Experimentally, unstrained BP (F-43m) has a volume of 11.77 Å³/atom (diffraction). We ran DFT (PBEsol) on c-BP (-4.5% biaxial strain in the (111) plane) and found that its volume is 10.6 Å³/atom. We ran PBE+U on Ca2CoV2O8 in Cmce and found that its a is 6.599 Å, its unit cell dimension b is 12.49 Å and its c lattice constant is 8.533 Å. When TaHfN$_{2}$ in C2/m is calculated with DFT (PBEsol), the DOS within ~0.4 eV of E$_{F}$ is 0.324 states/eV per atom. When AlGa$_{2}$P$_{3}$ in I-4m2 (on the lattice of Ga2AlAs3) is calculated with DFT (r2SCAN), the incompressibility is 52 GPa. We ran PET-OMAD-S (machine-learned potential) on GaSc$_{2}$YN$_{4}$ in I4/mmm and found that its incompressibility is 187 GPa. When AlYO$_{3}$ in R-3c (+0.75% biaxial strain in the (0001) plane) is calculated with SevenNet-0+D3(BJ) (machine-learned potential), the lowest Γ-point phonon frequency excluding acoustic modes (imaginary reported as negative) is -29.23 1/cm. We ran MACE-MPA-0 (machine-learned potential) on SnAg in Pm-3m (on the lattice of AgPb) and found that its single-crystal elastic constant C11 is 36.62 GPa, its single-crystal elastic constant C12 is 38.50 GPa and its single-crystal elastic constant C44 is 4.30 GPa. We ran SCAN on a two-dimensional crystal of MoW$_{2}$S$_{6}$ and found that its VBM depth below vacuum is 5.98 eV. We ran DFT (r2SCAN) on ordered In$_{0.5}$Al$_{1.5}$S$_{3}$ in Cm and found that its formation energy per atom is -1.10 eV per atom. We ran DFT (LDA) on Hf5Nb3C8 in P4/mmm (-0.75% biaxial strain in the (100) plane) and found that its DOS within ~0.4 eV of E$_{F}$ is 0.247 states/eV per atom. Measurements on WSi2 (I4/mmm) find a formation enthalpy of -22.2 kcal/mol (298 K, listed as formation energy). When tetragonal WSi2 in I4/mmm is calculated with DFT (PBE), the formation energy per atom is -0.34 eV per atom. When A-type Lu2O3 in P-3m1 (-1.5% biaxial strain in the (0001) plane) is calculated with DFT (PBEsol), the lattice strain Δd/d$_{0}$ of the (0001) planes is 1.695 %. We ran MACE-MPA-0 (machine-learned potential) on SnSiO4 in P21 (remark: without LO-TO splitting) and found that its ω$_{max}$(Γ) is 1034 1/cm. In experiments on unstrained SiC (alpha, wurtzite, P63mc), the electron mass is 0.6 m_e (300 K). When 2H-SiC in P63mc (+2.25% shear strain between [1-100] and [0001]) is calculated with DFT (PBEsol), the electron effective mass m* is 0.35 m_0. We ran MACE-MPA-0 (machine-learned potential) on ordered Hf$_{0.5}$Ti$_{0.5}$S$_{2}$ in P-4m2 and found that its single-crystal elastic constant C11 is 119.2 GPa, its single-crystal elastic constant C12 is 118.4 GPa, its single-crystal elastic constant C13 is 56.97 GPa, its single-crystal elastic constant C33 is 112.3 GPa and its single-crystal elastic constant C44 is -174.7 GPa. When SnGeTe2 in P4/mmm (+3% biaxial strain in the (001) plane) is calculated with vdW-DF2, the volume is 36.8 Å³/atom.